Fe2Si in P-62m, hexagonal by mBEEF → volume 11.4 Å3/atom
RuNb3C2N2 in P3m1, trigonal by r²SCAN+rVV10 → volume 10.9 Å3/atom
MgGeO3 in Pbca, orthorhombic, -1.5% (001) biaxial strain by PET-OMAD-S (machine-learned potential) → volume 11.1 Å3/atom [measured: unstrained MgGeO3 (C2/c): volume = 10.88 Å³/atom (293 K, diffraction)]
N3Cl in Cmc2_1, orthorhombic, at a pressure of 1 GPa by rev-vdW-DF2 → volume 15.5 Å3/atom
Sc2VAsO8 in Amm2, orthorhombic by PBEsol → volume 12.9 Å3/atom
CoPtPdCu in F-43m, cubic by PBEsol → volume 13.0 Å3/atom
LiVSe2 in R3m, rhombohedral, -0.75% (0001) biaxial strain by LDA → volume 15.7 Å3/atom
ScPt5In2 in I4/mmm, tetragonal by r2SCAN → volume 16.7 Å3/atom
Hf2Mn3Ga in R-3m, at 10 GPa by r2SCAN → volume 13.6 Å3/atom
TiV2Ta3Ge3 in Amm2, orthorhombic by PET-OMat-S (machine-learned potential) → volume 15.8 Å3/atom
Cd3HgTe4 in Pc by PBEsol → volume 34.3 Å3/atom
Ag2CuAu3 in P3m1, trigonal by PBEsol → volume 16.3 Å3/atom
Fe3Pd5 in P4/mmm, tetragonal, uniaxially strained by -2.4% along [100] by PET-OMat-S (machine-learned potential) → volume 14.0 Å3/atom
Ba2PdSe in R-3m, rhombohedral by r2SCAN → volume 35.7 Å3/atom
Ga5P2AsSb2 in I-4m2, tetragonal, -3% (001) biaxial strain by PBEsol → volume 23.0 Å3/atom
SrMnP in P4/nmm, tetragonal, at a pressure of 3 GPa by MACE-MPA-0 (machine-learned potential) → volume 21.1 Å3/atom
Ca2Se3 in P-1 by HSE06 → volume 26.5 Å3/atom
D03 Fe3Al by PET-OMat-S (machine-learned potential) → volume 11.7 Å3/atom
AgAlS2 in R3m, rhombohedral by LAK → volume 19.1 Å3/atom [measured: AgAlS2 (P3m1): volume = 18.14 Å³/atom (diffraction)]
AgAuGa8 in C222, orthorhombic by MACE-MPA-0 (machine-learned potential) (remark: doubtful: it relaxed to a cell whose proportions differ from the given one's by over 8%) → volume 19.3 Å3/atom
Cu6CAs2 in P-31m, trigonal, at a pressure of 10 GPa by PBEsol → volume 12.3 Å3/atom
IrCu11 in P-62m by PET-OMat-S (machine-learned potential) → volume 12.1 Å3/atom
Ti2RuNiSb2 in I-42d, tetragonal by MACE-MPA-0 (machine-learned potential) → volume 18.4 Å3/atom
CO2 phase III, uniaxially strained by +1.2% along [100] by PBEsol+D3 → volume 13.6 Å3/atom [measured: unstrained CO2 (Pa-3): volume = 14.82 Å³/atom (150 K, diffraction)]
YZn2Ga in Cmcm by PBEsol → volume 17.7 Å3/atom
PtPdSi2 in P21/m by MACE-MPA-0 (machine-learned potential) → volume 15.0 Å3/atom
Cd3HgSe4 in R3m by HSE06 → volume 29.2 Å3/atom
BaCdPF in P4/nmm, tetragonal by SevenNet-0 (machine-learned potential) → volume 23.2 Å3/atom
Nb3WC2N2 in P3m1, trigonal by SCAN → volume 10.6 Å3/atom
Nb2GaC in R-3m, rhombohedral by SevenNet-0 (machine-learned potential) → volume 14.8 Å3/atom
SrAgO2 in Cmmm, orthorhombic by PBEsol → volume 15.0 Å3/atom
MnCo2Pb in Fm-3m, cubic by SevenNet-0 (machine-learned potential) → volume 14.2 Å3/atom